DFT results

At the HSE06 level, SnAl2O4 (R3, rhombohedral) shows a calculated Eg (direct) of 4.88 eV, a density of 3.75 g/cm³ and an energy relative to competing phases of 111 meV atom⁻¹.

According to r²SCAN, TlCaF3 (R3c) has a calculated Eg (direct) of 4.93 eV.

At the r²SCAN level, Ca5Sn2S8 (Immm) shows a calculated Eg (direct) of 1.03 eV.

At the HSE06 level, Rb2SnO3 (rubidium stannate) (Cmcm, orthorhombic) shows a calculated Eg (direct) of 3.93 eV.

According to HSE06, AlAcF6 (R-3, rhombohedral) has a calculated Eg (direct) of 10.24 eV.

At the HSE06 level, TlCl2 (I41/a, tetragonal) shows a calculated Eg (direct) of 3.09 eV.

At the HSE06 level, Na2MgSn (P63/mmc) shows a calculated Eg (direct) of 0.54 eV.

At the HSE06 level, HfSnO4 (Cmmm) shows a calculated Eg (direct) of 4.11 eV.

At the HSE06 level, PbGaNbO6 (P312) shows a calculated Eg (direct) of 2.95 eV.

At the HSE06 level, ScCsH2As2O8 (P-1, triclinic) shows a calculated Eg (direct) of 6.12 eV.

Experimentally, LaTaON2 (alloy, Imma) has a band gap of 2.0 eV (optical measurement). According to HSE06, LaTaON2 (lanthanum tantalum oxynitride) (Fmmm, orthorhombic) has a calculated Eg (direct) of 1.69 eV.

At the HSE06 level, Cs2TiO3 (cesium metatitanate) (Cmcm, orthorhombic) shows a calculated Eg (direct) of 5.14 eV.

According to HSE06, SrGa2S4 (strontium gallium sulfide) (Cccm, orthorhombic) has a calculated Eg (direct) of 3.94 eV.

According to HSE06, hexagonal potassium lithium sulphate has a calculated Eg (direct) of 7.36 eV.

According to r²SCAN, Cd2GeO4 (Fddd) has a calculated Eg (direct) of 1.84 eV.

At the HSE06 level, ZnGdPO (R-3m, rhombohedral) shows a calculated Eg (direct) of 2.12 eV.

At the HSE06 level, PdZnF6 (R-3, rhombohedral) shows a calculated Eg (direct) of 3.92 eV.

According to HSE06, BiLi3S4 (P63/mmc, hexagonal) has a calculated Eg (direct) of 1.94 eV.

At the optB86b-vdW level, TaPbF9 (C2/c, monoclinic) shows a calculated Eg (direct) of 1.24 eV.

According to r2SCAN+rVV10, Ac3SbSe3 (Cc, monoclinic) has a calculated Eg (direct) of 1.37 eV.

According to r²SCAN, ZrOSe (P4/nmm, tetragonal) has a calculated Eg (direct) of 1.01 eV.

According to HSE06, LiAuF6 (lithium hexafluoroaurate) (R-3, rhombohedral) has a calculated Eg (direct) of 4.31 eV.

At the HSE06 level, LaSBr (lanthanum sulfobromide) (P21/c, monoclinic) shows a calculated Eg (direct) of 3.78 eV.

At the HSE06+D3 level, Zn2P2SeS5 (P-1, triclinic) shows a calculated Eg (direct) of 3.33 eV, a density of 3.71 g/cm³ and an energy relative to competing phases of 3 meV atom⁻¹.

According to r²SCAN, SmF3 (samarium trifluoride) (Pnma, orthorhombic) (remark: 4f levels left out) has a calculated Eg (direct) of 8.75 eV.

According to HSE06, LiKS (P4/nmm, tetragonal) has a calculated Eg (direct) of 4.20 eV.

At the HSE06 level, HfAg2Cl6 (P-31m, trigonal) shows a calculated Eg (direct) of 4.13 eV.

According to r²SCAN, Ac2Sn2O7 (Cmc21) has a calculated Eg (direct) of 2.56 eV.

According to HSE06, ThAuNTe (P4/nmm, tetragonal) has a calculated Eg (direct) of 1.32 eV.

When ZnV2O6 (C2/m) is measured, the smallest direct gap is 2.6 eV (powder, diffuse reflectance). According to r²SCAN, brannerite-type zinc metavanadate has a calculated Eg (direct) of 2.65 eV.

According to HSE06, LaKSe2 (R-3m, rhombohedral) has a calculated Eg (direct) of 3.45 eV.

At the HSE06 level, Ag3Rb3As2 (R-3m, rhombohedral) shows a calculated Eg (direct) of 1.91 eV.